Calculated properties

compound & space group & case & functional & remark & result & observed \\
\hline
YSH & P63/mmc & +2% biaxial strain in the (11-20) plane, other dimensions held & r2SCAN & - & E_strain 8.515 meV per atom; avg. in-plane stress (+ = tension) 4.277 GPa & - \\
Sc2ZrAuCu2Al3 & Amm2, orthorhombic & - & r2SCAN+SOC & - & E_f -0.6 eV per atom & - \\
PbSnO3 & Cmcm & - & PBEsol & - & average volume per atom 14 Å³ per atom & PbSnO3 (Fd-3m): volume 15.39 Å³/atom (diffraction) \\
MgCd2SeSTe & Cm, monoclinic & +1% biaxial strain parallel to (001) & PBEsol & without LO-TO splitting & highest Γ-point phonon frequency 325 cm-1 & - \\
B2CO & I-42d, tetragonal & 5 GPa & r2SCAN & - & lattice parameter a 3.686 Å; c-axis lattice parameter 7.431 Å; theoretical density 3.264 g/cm^3; average nearest-neighbour interatomic distance 1.580 Å; minimum distance from O to its nearest neighbors 1.645 Å; distance from O to its farthest first-shell neighbor 1.645 Å & - \\
Ga3PSb2 & P3m1, trigonal & constrained to the Ga3PAs2 lattice & r2SCAN & - & N(E) within ~0.2 eV of EF 0.017 states/eV per atom & - \\
FrScSe2 & R-3m, rhombohedral & - & PET-MAD-S 1.6+D3(BJ) (machine-learned potential) & - & minimum optical phonon frequency ω_min at the Γ point (imaginary modes negative) 44.25 cm-1 & - \\
CaMgO2 & P4/nmm, tetragonal & - & PBEsol & - & calculated minimum direct band gap 2.960 eV & - \\
MoNiAl2 & Fm-3m, cubic & +1% biaxial strain parallel to (001) & r2SCAN & doubtful & E_strain 1.785 meV per atom & - \\
AgInSn & Cm, monoclinic & - & PET-OMat-S (machine-learned potential) & - & bulk elastic modulus 47 GPa & - \\
Pb5Ge4Si3 & P3m1, trigonal & constrained to the Sn5Ge4Si3 lattice & PBEsol & - & N(E) within ~0.4 eV of EF 0.301 states/eV per atom & - \\
PtSiS & Pca21 & at 15 GPa & PBEsol & - & minimum optical phonon frequency ω_min at the Γ point (imaginary modes negative) 123.7 cm-1; average electronic part of the relative permittivity 14.21; isotropically averaged refractive index n(λ → ∞) 3.770 & - \\